magnesium boron nitride (P6$_3$/mmc) by r2SCAN0 -> volume 12.2 Å³/atom [experimental value: volume = 12.46 Å³/atom (diffraction)]
Sn$_3$La$_5$Ca (P6$_3$/mcm) by DFT (r2SCAN) -> volume 32.3 Å³/atom
Pb$_2$SbCl (R$\bar{3}$m) by hybrid DFT (HSE06) -> volume 32.2 Å³/atom
NbScGe (I4/mmm) by DFT (r2SCAN) -> volume 18.9 Å³/atom
AuBa (Pnma) by DFT (r2SCAN) -> volume 33.5 Å³/atom [experimental value: volume = 32.83 Å³/atom (diffraction)]
Al$_2$Zn$_3$Se$_6$ (C2) by r2SCAN+rVV10 -> volume 23.2 Å³/atom
chromium germanium telluride (R$\bar{3}$) by r2SCAN+rVV10 -> volume 28.3 Å³/atom [experimental value: volume = 27.36 Å³/atom (270 K, diffraction)]
CdAg$_2$SiSe$_2$S$_2$ (C2) by DFT (r2SCAN) -> volume 23.8 Å³/atom